Calculated properties

crystal, space group, case, method, remark, result, measured
WPF, "P-6m2, hexagonal", -, rev-vdW-DF2, -, a-axis length 2.832 Å; lattice parameter c 12.95 Å; calculated density 8.632 g/cm³; mean NN distance 2.415 Å, -
NbNiGe, "Pnma, orthorhombic", -, PBE, -, a-axis length 6.331 Å; lattice constant b 3.785 Å; lattice parameter c 7.240 Å, -
Hf4AlN3, "P63/mmc, hexagonal", +0.5% equibiaxial strain in (0001), PBEsol, -, a-axis length 3.181 Å; lattice parameter c 24.50 Å; calculated density 12.11 g/cm³; mean NN distance 2.316 Å; minimum first-shell distance around Hf 2.217 Å; distance from Hf to its farthest first-shell neighbor 2.271 Å, -
CeO, Fm-3m, -, PBEsol, -, a-axis length 4.914 Å; calculated density 8.737 g/cm³; mean NN distance 2.457 Å, "a = 5.089 Å (rock salt, phase prepared at high pressure), density = 7.9 g/cm³"
Sn3Si5, "Cm, monoclinic", -, PBEsol, -, a-axis length 13.83 Å; lattice constant b 4.085 Å; lattice parameter c 7.168 Å; calculated density 4.132 g/cm³; mean NN distance 2.465 Å; lattice parameter β (conventional cell) 99.73 degrees, -
Pb2ZrTiO6, "Amm2, orthorhombic", uniaxial [010] strain of -1%, PBE, -, a-axis length 4.016 Å; lattice constant b 7.948 Å; lattice parameter c 9.056 Å; calculated density 7.463 g/cm³; mean NN distance 2.035 Å; minimum first-shell distance around Pb 2.451 Å, -
NbWSSe3, "P3m1, trigonal", -, PBE+D3(BJ), -, a-axis length 3.309 Å; lattice parameter c 12.50 Å; calculated density 7.641 g/cm³; mean NN distance 2.521 Å, -
Cu2HgSnSe4, I-4, -, PBE, -, a-axis length 5.881 Å; lattice parameter c 11.86 Å; calculated density 6.173 g/cm³; mean NN distance 2.495 Å; minimum first-shell distance around Cu 2.431 Å; distance from Cu to its farthest first-shell neighbor 2.453 Å, "Cu2HgSnSe4 (tetragonal, I-42m): density = 6.47 g/cm³ (experimental density)"
Mn2Pt2GaBi, "R3m, rhombohedral", non-spin-polarized, PBE, -, a-axis length 4.114 Å; lattice parameter c 22.99 Å; calculated density 11.51 g/cm³; mean NN distance 2.512 Å, -
SnSi4C5, "P3m1, trigonal", +0.75% equibiaxial strain in (0001), PBEsol, -, a-axis length 3.199 Å; lattice parameter c 13.03 Å; calculated density 4.184 g/cm³; mean NN distance 1.904 Å; minimum first-shell distance around Si 1.846 Å; distance from Si to its farthest first-shell neighbor 1.945 Å, -
GdPdAl3, "Cmmm, orthorhombic", -, PBE+U, -, a-axis length 4.335 Å; lattice constant b 24.54 Å; lattice parameter c 3.830 Å, -
MoReS4, "R3m, rhombohedral", at 1.5 gigapascals, r²SCAN+D3(BJ), -, a-axis length 3.201 Å; lattice parameter c 35.31 Å; calculated density 6.523 g/cm³; mean NN distance 2.390 Å; minimum first-shell distance around S 2.373 Å; distance from S to its farthest first-shell neighbor 2.406 Å, -
Ge5SiN8, "F-43m, cubic", -, PBEsol, -, a-axis length 8.153 Å; calculated density 6.168 g/cm³; mean NN distance 1.884 Å; minimum first-shell distance around N 1.815 Å; distance from N to its farthest first-shell neighbor 2.010 Å, -
Pt10HgPbSi2, "Pmmm, orthorhombic", -1.5% equibiaxial strain in (100), PBEsol, -, a-axis length 4.033 Å; lattice constant b 7.053 Å; lattice parameter c 7.791 Å; calculated density 18.09 g/cm³; mean NN distance 2.536 Å; minimum first-shell distance around Pt 2.406 Å, -
BaSr2VO5, I4/mcm, -, PBE+U, -, a-axis length 7.111 Å; lattice parameter c 11.54 Å, -
In4Sb3I3, "P2/m, monoclinic", -, PBEsol, -, a-axis length 7.287 Å; lattice constant b 4.636 Å; lattice parameter c 9.804 Å; calculated density 6.043 g/cm³; mean NN distance 2.910 Å; lattice parameter β (conventional cell) 90.22 degrees, -
K10N3Cl, P-6m2, -, PBEsol, doubtful, a-axis length 10.32 Å, -
Ta2Nb2AsP3, "Cm, monoclinic", -2.4% equibiaxial strain in (010), PBEsol, -, a-axis length 11.56 Å; lattice constant b 3.408 Å; lattice parameter c 6.548 Å; calculated density 9.609 g/cm³; mean NN distance 2.501 Å; minimum first-shell distance around Nb 2.481 Å, -
CaN2, I4/mmm, -, PBEsol, -, a-axis length 3.545 Å; lattice parameter c 5.902 Å; calculated density 3.048 g/cm³; mean NN distance 1.610 Å, "a = 3.575, c = 5.984 Å (298 K, powder X-ray diffraction)"
HfZrS4, "P-3m1, trigonal", -, PBE+D3(BJ), -, a-axis length 3.616 Å; lattice parameter c 11.47 Å; calculated density 5.087 g/cm³; mean NN distance 2.546 Å; minimum first-shell distance around Zr 2.553 Å; distance from Zr to its farthest first-shell neighbor 2.553 Å, -
AsAl3B2N6, "P3m1, trigonal", at 6 gigapascals, rev-vdW-DF2, -, a-axis length 2.890 Å; lattice parameter c 15.25 Å; calculated density 3.938 g/cm³; mean NN distance 1.724 Å; minimum first-shell distance around B 1.508 Å; distance from B to its farthest first-shell neighbor 1.723 Å, -
Nb2MnB2, "P4/mbm, tetragonal", FM state, PBEsol, -, a-axis length 5.800 Å; lattice parameter c 3.278 Å; calculated density 7.904 g/cm³; mean NN distance 2.153 Å, -
HfZr3O8, "Cmmm, orthorhombic", at 6 gigapascals, PBEsol, -, a-axis length 7.097 Å; lattice constant b 10.04 Å; lattice parameter c 3.548 Å; calculated density 7.623 g/cm³; mean NN distance 2.166 Å; minimum first-shell distance around Zr 2.171 Å, -
Li2Dy3Ni2, "Pbcm, orthorhombic", -, PBE, -, a-axis length 5.470 Å; lattice constant b 7.175 Å; lattice parameter c 14.49 Å, -
La2RuAlO6, P4/mmm, at 12 GPa, PBEsol, -, a-axis length 3.792 Å; lattice parameter c 7.565 Å; calculated density 7.659 g/cm³; mean NN distance 2.024 Å; minimum first-shell distance around Al 1.810 Å; distance from Al to its farthest first-shell neighbor 1.896 Å, -
PtNiGeSi, "Pm, monoclinic", at 2.5 gigapascals, PBEsol, -, a-axis length 5.426 Å; lattice constant b 3.475 Å; lattice parameter c 5.836 Å; calculated density 10.70 g/cm³; mean NN distance 2.345 Å; minimum first-shell distance around Pt 2.366 Å, -
Y3Ni7B2, "P63/mmc, hexagonal", -, PBE, -, a-axis length 5.081 Å; lattice parameter c 14.29 Å, "a = 5.128, c = 14.343 Å (298 K)"
In2NAs, P3m1, -, PBE, -, a-axis length 3.937 Å; lattice parameter c 19.81 Å; calculated density 5.967 g/cm³; mean NN distance 2.337 Å; minimum first-shell distance around In 2.176 Å; distance from In to its farthest first-shell neighbor 2.637 Å, -
TiMoN2, "P-3m1, trigonal", -, PBEsol, -, a-axis length 2.833 Å; lattice parameter c 5.530 Å; calculated density 7.421 g/cm³; mean NN distance 2.128 Å; minimum first-shell distance around N 2.114 Å; distance from N to its farthest first-shell neighbor 2.170 Å, -
Mg3Zn5SSe7, "Pm, monoclinic", +1.5% equibiaxial strain in (010), PBE, -, a-axis length 8.327 Å; lattice constant b 4.053 Å; lattice parameter c 12.47 Å; calculated density 4.119 g/cm³; mean NN distance 2.490 Å; minimum first-shell distance around Se 2.491 Å, -
orthorhombic MgGeN2, -, -1.5% equibiaxial strain in (001), PBEsol, -, a-axis length 5.416 Å; lattice constant b 6.521 Å; lattice parameter c 5.223 Å; calculated density 4.499 g/cm³; mean NN distance 1.900 Å; minimum first-shell distance around N 1.846 Å, "MgGeN2 (Pna21): a = 5.502, b = 6.625, c = 5.184 Å (293 K, powder XRD, on the paper's own axes); unstrained MgGeN2 (Pna21): density = 4.41 g/cm³ (X-ray density, X-ray powder diffraction)"
Li2SnWS6, "R3, rhombohedral", -, PBEsol, -, a-axis length 6.253 Å; lattice parameter c 18.70 Å; calculated density 4.004 g/cm³; mean NN distance 2.380 Å, -